Calculated properties

At the r2SCAN level, ZnGaON (P3m1) shows a heat of formation of -1.14 eV per atom.

According to r2SCAN, RhPt3Al3Si (R3) has a density of 11.72 g cm⁻³, a ΔE vs. competing phases of 67 meV per atom, a cohesive energy (E_coh) of 5.72 eV per atom and a DOS at the Fermi level of 0.11 per eV per atom.

At the r2SCAN+rVV10 level, K5Bi4 (C2/m) shows a heat of formation of -0.48 eV per atom.

At the r2SCAN+rVV10 level, KBaSb2O6 (Fm-3m) shows a net magnetization of 0.00 μB/atom.

According to HSE06, CsGeBr2Cl (Cmc21) has a calculated energy band gap of 3.27 eV.

According to r2SCAN+rVV10, InBO2 (P21) has a heat of formation of -1.92 eV per atom.

In experiments on MoNiP8 (P-31c), the volume is 14.63 Å³/atom (diffraction). According to r2SCAN, MoNiP8 (P-31c) has an average volume per atom of 14.8 Å^3/atom.

At the a calculation of effective masses (r2SCAN on HSE06's structure, without spin-orbit coupling) level, NaGaO2 (Pna21) shows an averaged hole mass from the r2SCAN meta-GGA of 5.09 m₀, an electron density-of-states effective mass of 0.37 m₀, a lightest principal electron mass of 0.36 m₀, a maximum directional electron effective mass of 0.39 m₀, an energy separation to the next conduction band at the CBM of 3.76 eV and a valence-band DOS effective mass of 6.44 m₀.

At the r2SCAN, for the best-conducting or the mean polarisation level, ThSi2-type YSi2 (I41/amd) shows a lowest plasmon energy for the electric field along the most conductive direction or averaged over directions of 15.90 eV.

According to G₀W₀@r2SCAN (with r2SCAN's spin-orbit coupling added), LiScSe2 (Fd-3m) has a calculated lowest direct G₀W₀ quasiparticle gap including SOC of 2.37 eV and a calculated direct QP gap minus fundamental QP gap (G_0W_0, SOC included) of 0.00 eV.

At the PBEsol level, NaLi2Cl3 (Cmc21) shows an average volume per atom of 22.5 Å^3/atom.

According to r2SCAN, RbVB2O6 (P21/c) has a net magnetization of 0.00 μB/atom.

According to r2SCAN, YMgAu2 (Fm-3m) has a heat of formation of -0.81 eV per atom.

According to phonons alone in PBEsol, at 300 K, Pd5InAs (P4/mmm) has an electron mean free path λ (300 K) of 31.9 nm.

According to r2SCAN, TaO(PO4) (P21/c) has a net magnetization of 0.00 μB/atom.

According to PBEsol, AgGaAl6 (R-3m) has a ρ(300 K) of 6.4 μΩ·cm.